{"compound": "CdS", "space_group": "P42/mnm", "method": "PBEsol", "remark": "without LO-TO splitting", "highest zone-center phonon [cm-1]": 312, "experiment": "CdS (F-43m): highest zone-centre phonon 246 cm⁻¹ (film, 4.1 nm, 100 K, in situ resonant Raman)"}
{"compound": "LuN2V", "space_group": "P63/mmc", "system": "in the LuNbN2 lattice", "method": "HISS", "theoretical band gap [eV]": 0.61}